Relaxed structures from a DFT study of interstitial Mn in CdS (F-43m)

They can include metastable forms and reference structures, such as a clean host or a free molecule. Learned potentials proposed many of the starting structures, and made any amorphous part.

A periodic cell (Cd27MnS27, charge +3, atomic moments summing to 3.8 μB), relaxed in r2SCAN:
55
Lattice="-8.8163 0 8.8163 0 8.8163 8.8163 -8.8163 8.8163 0" pbc="T T T"
Cd -0.053 0.055 0.032
Cd -5.906 5.87 0.202
Cd -2.858 0.091 2.838
Cd -5.88 2.946 2.944
Cd -0.029 2.91 2.905
Cd -8.819 5.879 2.945
Cd -2.96 5.853 2.938
Cd -5.899 8.792 2.94
S -4.42 4.389 4.405
S -7.354 7.321 4.404
S -10.282 10.275 4.422
Cd -5.887 0.215 5.864
Cd -2.962 2.944 5.862
Cd -8.818 2.95 5.875
Cd -11.568 5.877 5.861
Cd -5.886 5.872 5.868
Cd -0.225 5.87 5.882
Cd -8.819 8.784 5.863
Cd -2.961 8.793 5.877
Cd -5.899 11.526 5.874
S -7.353 4.392 7.334
S -4.419 7.322 7.337
S -10.278 7.348 7.373
S -7.391 10.229 7.374
S -13.205 10.293 7.373
S -10.32 13.174 7.374
Cd -5.897 2.95 8.798
Cd -8.819 5.85 8.797
Cd -2.963 5.878 8.8
Cd -11.759 8.818 8.823
Cd -5.88 8.786 8.799
Cd -8.842 11.729 8.822
Cd -2.929 11.729 8.822
S -10.297 4.392 10.277
S -13.208 7.347 10.302
S -7.393 7.351 10.256
S -16.154 10.271 10.284
S -10.305 10.265 10.283
S -4.439 10.276 10.265
S -13.21 13.182 10.261
S -7.392 13.173 10.304
S -10.286 16.133 10.269
Cd -5.884 5.879 11.545
Cd -8.846 8.82 11.734
Cd -11.764 11.735 11.74
S -10.322 7.349 13.188
S -13.212 10.236 13.192
S -7.394 10.293 13.183
S -10.281 13.181 13.189
S -16.108 13.264 13.292
S -13.308 16.085 13.288
Mn -14.709 14.703 14.685
S -10.302 10.273 16.136
S -13.314 13.264 16.087
S -16.112 16.087 16.092

A periodic cell (Cd27MnS27, charge +1, atomic moments summing to 3.7 μB), relaxed in r2SCAN:
55
Lattice="-8.8163 0 8.8163 0 8.8163 8.8163 -8.8163 8.8163 0" pbc="T T T"
Cd -2.86 2.846 0.073
Cd -5.809 5.793 0.06
Cd -8.747 8.74 0.057
Cd -5.843 2.882 2.963
Cd -8.743 5.794 2.995
Cd -2.894 5.823 2.967
Cd -5.807 8.73 2.997
Cd -8.745 11.685 2.954
S -4.389 4.364 4.418
S -10.281 10.259 4.398
S -7.304 7.282 4.455
Cd -8.809 8.785 5.841
Cd -8.733 2.847 5.943
Cd -5.84 5.825 5.914
Cd -2.86 8.708 5.947
Cd -11.742 11.726 5.881
Cd -8.752 14.658 5.935
S -10.374 7.356 7.248
S -7.388 10.343 7.249
S -13.228 10.261 7.342
S -10.284 13.201 7.344
S -7.299 4.355 7.408
S -4.379 7.272 7.414
Cd -8.976 5.79 8.646
Cd -5.812 8.96 8.641
Cd -11.784 8.785 8.81
Cd -8.808 11.76 8.815
Cd -14.669 11.689 8.879
Cd -11.694 14.657 8.878
S -7.872 7.841 9.754
S -10.381 10.347 10.231
S -10.213 4.354 10.324
S -13.166 7.28 10.316
S -16.09 10.195 10.349
S -4.384 10.191 10.319
S -7.31 13.142 10.311
S -10.213 16.074 10.346
S -13.231 13.215 10.389
Cd -6.507 6.535 11.151
Cd -8.992 8.968 11.809
Cd -11.724 11.704 11.833
Cd -11.695 17.557 11.76
Mn -13.905 13.877 12.542
S -10.21 7.272 13.243
S -7.306 10.191 13.235
S -16.056 13.21 13.217
S -13.241 16.039 13.199
S -13.147 10.179 13.292
S -10.207 13.128 13.285
Cd -14.604 11.698 14.72
Cd -11.728 14.586 14.709
Cd -14.679 17.56 14.742
S -10.216 10.192 16.221
S -13.151 13.127 16.231
S -16.091 16.073 16.224

A periodic cell (Cd27MnS27, charge +2, atomic moments summing to 4.6 μB), relaxed in r2SCAN:
55
Lattice="-8.8163 0 8.8163 0 8.8163 8.8163 -8.8163 8.8163 0" pbc="T T T"
Cd -2.916 2.901 0.026
Cd -0.072 0.059 0.053
Cd -5.898 5.874 0.192
Cd -2.888 0.059 2.871
Cd -5.882 2.944 2.944
Cd -0.046 2.897 2.895
Cd -8.813 5.871 2.944
Cd -2.965 5.855 2.945
Cd -5.896 8.787 2.945
S -4.421 4.39 4.404
S -7.355 7.321 4.403
S -10.287 10.271 4.422
Cd -5.892 0.198 5.868
Cd -8.815 2.945 5.872
Cd -2.965 2.944 5.862
Cd -11.565 5.876 5.857
Cd -5.888 5.866 5.869
Cd -0.215 5.877 5.881
Cd -8.811 8.788 5.863
Cd -2.967 8.791 5.877
Cd -5.892 11.545 5.871
S -7.355 4.389 7.335
S -4.422 7.323 7.337
S -10.274 7.355 7.369
S -7.385 10.243 7.369
S -13.206 10.29 7.369
S -10.32 13.179 7.369
Cd -5.897 2.944 8.793
Cd -8.814 5.856 8.791
Cd -2.967 5.873 8.797
Cd -11.755 8.818 8.82
Cd -5.883 8.789 8.795
Cd -8.843 11.731 8.819
S -10.295 4.405 10.279
S -13.204 7.353 10.301
S -7.392 7.357 10.255
S -16.153 10.271 10.286
S -10.302 10.27 10.277
S -4.437 10.271 10.272
S -13.213 13.18 10.259
S -7.385 13.176 10.297
S -10.296 16.127 10.28
Cd -5.886 5.878 11.547
Cd -8.849 8.82 11.731
Cd -11.762 11.733 11.735
S -10.322 7.355 13.188
S -13.212 10.243 13.191
S -7.39 10.289 13.183
S -10.278 13.178 13.187
S -16.114 13.269 13.281
S -13.292 16.094 13.273
Mn -14.707 14.696 14.684
S -10.303 10.273 16.137
S -13.296 13.27 16.093
S -16.118 16.094 16.102

A periodic cell (Cd64MnS64, charge +2, atomic moments summing to 4.5 μB), relaxed in r2SCAN:
129
Lattice="-11.755 0 11.755 0 11.755 11.755 -11.755 11.755 0" pbc="T T T"
Cd -0.046 0.045 0.044
Cd -2.942 2.938 0.003
Cd -5.84 5.84 0.036
Cd -8.82 8.818 0.221
Cd -2.939 0.002 2.938
Cd -5.874 2.938 2.936
Cd -0.004 2.938 2.94
Cd -2.939 5.871 2.938
Cd -8.81 5.862 2.97
Cd -11.768 8.819 2.97
Cd -5.864 8.807 2.972
Cd -8.822 11.766 2.972
S -4.41 4.405 4.41
S -7.348 7.343 4.413
S -10.284 10.278 4.412
S -13.222 13.218 4.41
Cd -5.833 0.046 5.831
Cd -0.039 5.839 5.839
Cd -2.936 2.938 5.874
Cd -8.812 2.971 5.862
Cd -11.75 5.881 5.882
Cd -5.881 5.878 5.881
Cd -14.661 8.819 5.863
Cd -8.817 8.813 5.887
Cd -2.973 8.807 5.864
Cd -11.752 11.748 5.88
Cd -5.885 11.746 5.883
Cd -8.823 14.659 5.864
S -7.349 4.407 7.348
S -10.286 7.341 7.346
S -4.413 7.343 7.349
S -13.22 10.278 7.348
S -7.348 10.28 7.347
S -10.284 13.215 7.348
S -16.168 13.216 7.36
S -13.217 16.167 7.359
Cd -8.817 0.226 8.815
Cd -11.77 2.971 8.82
Cd -5.864 2.971 8.81
Cd -14.663 5.863 8.821
Cd -8.817 5.885 8.815
Cd -2.971 5.863 8.81
Cd -17.411 8.819 8.811
Cd -11.745 8.813 8.815
Cd -5.889 8.813 8.816
Cd -0.223 8.819 8.82
Cd -8.817 11.742 8.816
Cd -14.66 11.766 8.81
Cd -2.974 11.767 8.821
Cd -11.768 14.659 8.81
Cd -5.866 14.66 8.822
Cd -8.818 17.414 8.816
S -10.284 4.407 10.283
S -13.22 7.343 10.283
S -7.348 7.342 10.285
S -16.127 10.312 10.317
S -10.286 10.28 10.285
S -4.413 10.279 10.284
S -13.226 13.222 10.298
S -7.349 13.215 10.284
S -19.07 13.257 10.318
S -10.316 16.124 10.316
S -16.161 16.159 10.298
S -13.26 19.067 10.317
Cd -11.752 5.878 11.75
Cd -5.884 5.882 11.749
Cd -8.817 8.813 11.744
Cd -11.75 11.747 11.748
Cd -8.822 2.971 11.769
Cd -14.661 8.807 11.767
Cd -2.973 8.82 11.768
Cd -5.882 11.749 11.751
Cd -17.616 11.769 11.771
Cd -14.694 14.692 11.761
Cd -8.81 14.659 11.768
Cd -11.771 17.614 11.771
S -13.223 4.405 13.222
S -10.285 7.343 13.219
S -16.169 7.355 13.218
S -13.227 10.294 13.225
S -7.35 10.279 13.22
S -22.028 13.215 13.22
S -16.157 13.227 13.231
S -10.299 13.223 13.225
S -4.41 13.217 13.222
S -19.09 16.158 13.227
S -13.232 16.153 13.23
S -7.358 16.167 13.216
S -16.163 19.086 13.226
S -13.218 22.024 13.218
S -19.07 10.312 13.261
S -10.316 19.067 13.259
Cd -8.824 5.863 14.661
Cd -11.77 8.808 14.659
Cd -5.866 8.82 14.661
Cd -14.695 11.759 14.693
Cd -8.812 11.767 14.659
Cd -17.627 14.692 14.693
Cd -11.763 14.692 14.693
Cd -14.695 17.624 14.693
S -10.319 10.313 16.126
S -19.073 19.067 16.128
S -13.219 7.355 16.169
S -16.162 10.294 16.162
S -19.09 13.222 16.163
S -13.233 13.227 16.155
S -7.36 13.216 16.167
S -22.029 16.167 16.171
S -16.159 16.153 16.157
S -10.298 16.158 16.16
S -13.226 19.086 16.161
S -16.17 22.024 16.169
Cd -8.815 8.819 17.41
Cd -11.775 11.77 17.614
Cd -14.696 14.692 17.625
Cd -17.619 17.614 17.616
S -13.262 10.313 19.07
S -16.164 13.222 19.089
S -10.319 13.257 19.068
S -19.073 16.124 19.072
S -13.228 16.158 19.088
S -16.129 19.067 19.07
S -21.978 19.165 19.166
S -19.164 21.979 19.163
Mn -20.572 20.577 20.57
S -13.221 13.216 22.027
S -16.171 16.167 22.028
S -19.166 19.165 21.975
S -21.979 21.978 21.978

A periodic cell (Cd27MnS27, charge +2, net moment 5 μB), relaxed in HSE06:
55
Lattice="-8.8163 0 8.8163 0 8.8163 8.8163 -8.8163 8.8163 0" pbc="T T T"
Cd -2.916 2.901 0.026
Cd -0.072 0.059 0.053
Cd -5.898 5.874 0.192
Cd -2.888 0.059 2.871
Cd -5.882 2.944 2.944
Cd -0.046 2.897 2.895
Cd -8.813 5.871 2.944
Cd -2.965 5.855 2.945
Cd -5.896 8.787 2.945
S -4.421 4.39 4.404
S -7.355 7.321 4.403
S -10.287 10.271 4.422
Cd -5.892 0.198 5.868
Cd -8.815 2.945 5.872
Cd -2.965 2.944 5.862
Cd -11.565 5.876 5.857
Cd -5.888 5.866 5.869
Cd -0.215 5.877 5.881
Cd -8.811 8.788 5.863
Cd -2.967 8.791 5.877
Cd -5.892 11.545 5.871
S -7.355 4.389 7.335
S -4.422 7.323 7.337
S -10.274 7.355 7.369
S -7.385 10.243 7.369
S -13.206 10.29 7.369
S -10.32 13.179 7.369
Cd -5.897 2.944 8.793
Cd -8.814 5.856 8.791
Cd -2.967 5.873 8.797
Cd -11.755 8.818 8.82
Cd -5.883 8.789 8.795
Cd -8.843 11.731 8.819
S -10.295 4.405 10.279
S -13.204 7.353 10.301
S -7.392 7.357 10.255
S -16.153 10.271 10.286
S -10.302 10.27 10.277
S -4.437 10.271 10.272
S -13.213 13.18 10.259
S -7.385 13.176 10.297
S -10.296 16.127 10.28
Cd -5.886 5.878 11.547
Cd -8.849 8.82 11.731
Cd -11.762 11.733 11.735
S -10.322 7.355 13.188
S -13.212 10.243 13.191
S -7.39 10.289 13.183
S -10.278 13.178 13.187
S -16.114 13.269 13.281
S -13.292 16.094 13.273
Mn -14.707 14.696 14.684
S -10.303 10.273 16.137
S -13.296 13.27 16.093
S -16.118 16.094 16.102

A periodic cell (Cd27MnS27, charge +1, net moment 4 μB), relaxed in HSE06:
55
Lattice="-8.8163 0 8.8163 0 8.8163 8.8163 -8.8163 8.8163 0" pbc="T T T"
Cd -2.864 2.85 0.061
Cd -5.81 5.795 0.057
Cd -8.747 8.74 0.058
Cd -8.748 11.685 2.946
Cd -5.843 2.879 2.963
Cd -8.747 5.796 2.995
Cd -2.893 5.824 2.966
Cd -5.808 8.733 2.997
S -4.39 4.363 4.417
S -10.281 10.258 4.39
S -7.304 7.281 4.454
Cd -8.809 8.784 5.837
Cd -8.745 2.851 5.94
Cd -5.84 5.824 5.914
Cd -2.864 8.722 5.944
Cd -11.742 11.725 5.881
Cd -5.8 11.684 5.918
Cd -8.754 14.667 5.933
S -10.358 7.355 7.264
S -13.235 10.26 7.342
S -7.387 10.327 7.264
S -10.282 13.207 7.344
S -7.308 4.353 7.4
S -4.378 7.282 7.404
Cd -5.81 8.954 8.649
Cd -8.967 5.787 8.655
Cd -11.787 8.784 8.811
Cd -8.806 11.764 8.816
Cd -14.678 11.689 8.875
Cd -11.695 14.666 8.875
S -7.86 7.83 9.765
S -10.365 10.332 10.233
S -10.221 4.352 10.316
S -13.168 7.28 10.318
S -16.092 10.195 10.347
S -4.38 10.2 10.311
S -7.308 13.146 10.313
S -10.213 16.077 10.345
S -13.215 13.197 10.377
Cd -6.502 6.53 11.153
Cd -8.983 8.96 11.811
Cd -11.709 11.689 11.822
Cd -11.697 17.559 11.754
Mn -13.9 13.869 12.546
S -10.219 7.282 13.245
S -7.315 10.2 13.239
S -16.067 13.192 13.232
S -13.225 16.047 13.214
S -13.152 10.192 13.287
S -10.22 13.133 13.281
Cd -11.713 14.597 14.725
Cd -14.687 17.561 14.74
S -10.214 10.191 16.223
S -13.155 13.131 16.218
S -16.093 16.077 16.225

A periodic cell (Cd27MnS27, charge +2, net moment 5 μB), relaxed in DD-RSH-CAM:
55
Lattice="-8.8163 0 8.8163 0 8.8163 8.8163 -8.8163 8.8163 0" pbc="T T T"
Cd -2.912 2.895 0.029
Cd -0.071 0.056 0.05
Cd -5.898 5.874 0.202
Cd -2.89 0.056 2.872
Cd -5.88 2.941 2.941
Cd -0.051 2.892 2.89
Cd -8.816 5.876 2.941
Cd -2.963 5.853 2.945
Cd -5.9 8.79 2.945
S -4.422 4.389 4.403
S -7.356 7.323 4.403
S -10.289 10.271 4.413
Cd -5.892 0.208 5.868
Cd -8.818 2.942 5.877
Cd -2.961 2.942 5.86
Cd -11.556 5.875 5.858
Cd -5.888 5.866 5.87
Cd -0.225 5.876 5.879
Cd -8.812 8.79 5.859
Cd -2.966 8.793 5.881
Cd -5.891 11.537 5.87
S -7.356 4.39 7.335
S -4.422 7.325 7.339
S -10.269 7.354 7.366
S -7.382 10.241 7.365
S -13.208 10.296 7.368
S -10.322 13.182 7.367
Cd -5.9 2.942 8.796
Cd -8.815 5.853 8.793
Cd -2.964 5.878 8.798
Cd -11.757 8.815 8.819
Cd -5.879 8.792 8.795
Cd -8.839 11.733 8.818
S -7.388 7.356 10.25
S -10.296 4.4 10.278
S -13.208 7.353 10.306
S -16.163 10.27 10.285
S -10.301 10.271 10.278
S -4.429 10.271 10.272
S -13.213 13.183 10.254
S -7.384 13.18 10.302
S -10.296 16.138 10.279
Cd -5.886 5.876 11.537
Cd -8.845 8.818 11.733
Cd -11.763 11.734 11.737
S -10.325 7.356 13.19
S -13.214 10.241 13.195
S -7.389 10.296 13.186
S -10.273 13.18 13.189
S -16.127 13.257 13.268
S -13.281 16.104 13.262
Mn -14.706 14.691 14.685
S -10.303 10.272 16.144
S -13.284 13.257 16.106
S -16.129 16.103 16.111

A periodic cell (Cd27MnS27, charge +1, net moment 4 μB), relaxed in DD-RSH-CAM:
55
Lattice="-8.8163 0 8.8163 0 8.8163 8.8163 -8.8163 8.8163 0" pbc="T T T"
Cd -2.873 2.859 0.053
Cd -5.813 5.797 0.052
Cd -8.748 8.741 0.058
Cd -8.751 11.686 2.949
Cd -5.841 2.879 2.965
Cd -8.754 5.798 2.992
Cd -2.892 5.822 2.969
Cd -5.811 8.739 2.994
S -4.387 4.362 4.419
S -10.287 10.261 4.388
S -7.304 7.281 4.451
Cd -8.812 8.787 5.824
Cd -8.754 2.86 5.933
Cd -11.677 5.816 5.944
Cd -5.838 5.822 5.914
Cd -2.873 8.731 5.934
Cd -11.741 11.724 5.883
Cd -8.754 14.663 5.93
Cd -5.835 11.65 5.953
S -10.335 7.371 7.288
S -13.238 10.262 7.336
S -7.402 10.305 7.288
S -10.286 13.212 7.34
S -7.306 4.352 7.397
S -4.374 7.28 7.4
Cd -8.947 5.786 8.675
Cd -5.806 8.935 8.666
Cd -11.801 8.788 8.808
Cd -8.81 11.777 8.813
Cd -14.675 11.689 8.872
Cd -11.696 14.663 8.873
S -7.894 7.87 9.732
S -10.342 10.309 10.218
S -10.224 4.351 10.317
S -13.17 7.281 10.318
S -16.095 10.201 10.344
S -4.378 10.205 10.312
S -7.308 13.148 10.314
S -10.218 16.08 10.341
S -13.181 13.163 10.357
Cd -6.523 6.548 11.131
Cd -8.966 8.943 11.815
Cd -11.674 11.655 11.785
Cd -11.7 17.558 11.756
Mn -13.873 13.837 12.573
S -10.223 7.281 13.248
S -7.313 10.205 13.242
S -13.19 16.064 13.25
S -13.16 10.223 13.278
S -10.248 13.14 13.272
S -16.086 13.157 13.266
Cd -14.685 17.559 14.737
S -10.22 10.197 16.219
S -13.165 13.14 16.19
S -16.098 16.079 16.221
